DFT results

Calculations on Cr1 N4 Ru3 Ta4 (I4mm, no. 107) with r2SCAN meta-GGA yield a theoretical band gap E_g of 0.00 eV. Calculations on Lu3 N2 (P-3m1, no. 164) (in the Sc3N2 lattice) with HSEsol+SOC yield a theoretical band gap E_g of 0.00 eV. Calculations on Al2 Ti3 W1 (P4/mmm, no. 123) with HSE12s yield a theoretical band gap E_g of 0.00 eV. Calculations on I8Br3Cl (P1) with HSE06+D3(BJ) yield a theoretical band gap E_g of 2.33 eV. Calculations on AgCuIn2Se4 (I-42m) with WC yield a theoretical band gap E_g of 0.00 eV. As measured, AgCuIn2Se4 (alloy, I-42d) has a band gap of 1.14 eV (film, optical absorption). Calculations on Al1 As1 Ga5 P5 (P3m1, no. 156) with MN12-SX yield a theoretical band gap E_g of 1.97 eV. With MVS, we obtain for YCdNS (R-3m) a theoretical band gap E_g of 1.11 eV. Calculations on HfZrTi2S8 (P3m1) (-3% uniaxial strain along [11-20], other dimensions held) with HISS yield a theoretical band gap E_g of 1.18 eV.